Calculations on ordered ZnS0.5Te0.5 (space group R3m) with PBE yield a volume of 24.8 Å3/atom.

Calculations on zinc-blende aluminum monophosphide (6 GPa) with PBEsol yield a volume of 19.2 Å3/atom.

Calculations on alpha-elemental bismuth (4 GPa) with PBE yield a volume of 33.2 Å3/atom. In the lab, Bi (R-3m) at ambient pressure shows a volume of 35.38 Å³/atom (diffraction).

Calculations on ScGaAlN3 (space group P3m1) with PET-OMAD-S (machine-learned potential) yield a volume of 9.6 Å3/atom.